Calculations on a (110) slab of KO in Cmce, no. 64 (9.6 Å film) with PBEsol+D3(BJ) yield an E_vac − E_CBM of 0.93 eV.
Calculations on TiO2 in C2/c with PBEsol (remark: doubtful) yield an E_form of -3.04 eV per atom. In experiments on TiO2 (phase not stated), the formation enthalpy is -3.247 eV/atom.
Calculations on a neutral vacancy on the P sublattice (VP) (site 3 of 5) in AlB5P5As in Pm, no. 6 (24-atom cell) with PBEsol (remark: doubtful: the cell, or its vacuum, may be too small for this result) yield a DOS near EF (about ±0.4 eV) of 0.126 states/eV per atom.
With SCAN+rVV10, we obtain for InHfTi6 in Amm2, no. 38 (remark: doubtful: it includes the strain energy of another functional's geometry) a ΔH_mix relative to Ti3In (P63/mmc) and Ti3Hf (P63/mmc) of 53.92 meV per atom.
Calculations on a (001) slab of CrAsSe in P2_13, no. 198 (12.1 Å film) with HSE06 yield a highest spin moment of any atom of 3.191 μB.
Calculations on a (110) slab of zircon-type VScO4 in I4_1/amd, no. 141 (4.8 Å film) with HSE06 yield a theoretical bandgap of 4.40 eV. Experiment gives bulk VScO4 (I41/amd) an optical gap of 3.49 eV (77 K, lowest band of the luminescence excitation spectrum).
With HSE06, we obtain for O incorporated on the N sublattice (ON) (next to 3 Ca, 2 Hf and 1 Ta) in TaHfCa2N4 in P2/m, no. 10 (1 in 16) a DOS near EF (about ±0.4 eV) of 0.183 states/eV per atom.
With HSE06+D3, we obtain for a sheet of GeSSe in Pmm2, no. 25 (1 layer) (remark: doubtful) an ionization potential of 5.15 eV.
Calculations on Na incorporated on the Ti sublattice (NaTi) in RhTi2 in I4/mmm, no. 139 (1 in 18) with r2SCAN yield a DOS near EF (about ±0.4 eV) of 0.756 states/eV per atom.
Calculations on the (100) surface of PdF4 in Fdd2 (6.9 Å film) with HSE06 yield a theoretical bandgap of 1.48 eV.
Calculations on a (100) slab of Ni2LaGeN in Cmcm, no. 63 (5.5 Å film) with SG4 yield a WF of 3.78 eV.
Calculations on SiGe in P3m1 with r2SCAN yield a length of lattice vector a of 3.925 angstrom and a c-axis lattice parameter of 9.593 angstrom.
Calculations on SnAl12In4Sb15 in Imm2, no. 44 with HSE06 yield a theoretical widest DOS gap near the Fermi level EF of 1.253 eV and a theoretical HOMO-LUMO energy gap ΔEHL of 0.000 eV.
With BEEF-vdW, we obtain for Al6Pt2FeMn3 in I4mm, no. 107 (remark: doubtful: it includes the strain energy of another functional's geometry) a ΔH_mix relative to Fe2PtAl3 (P4/mmm) and Mn2PtAl3 (P4/mmm) of 3.150 meV per atom.
Calculations on Si substituting for N (site 3 of 7) in Sc3In2Ga2N7 in R3m (14.3% Si) with r2SCAN yield a length of lattice vector a of 3.211 angstrom, a c-axis lattice parameter of 57.49 angstrom, a mean dopant-site bond length (CN = 6) of 2.696 angstrom and a ΔV_atom/V_atom of 9.492 %.
Calculations on vanadium incorporated on the Nb sublattice in A15 Nb3Si (1 in 24) with PBEsol yield a substitutional energy of 0.12 eV.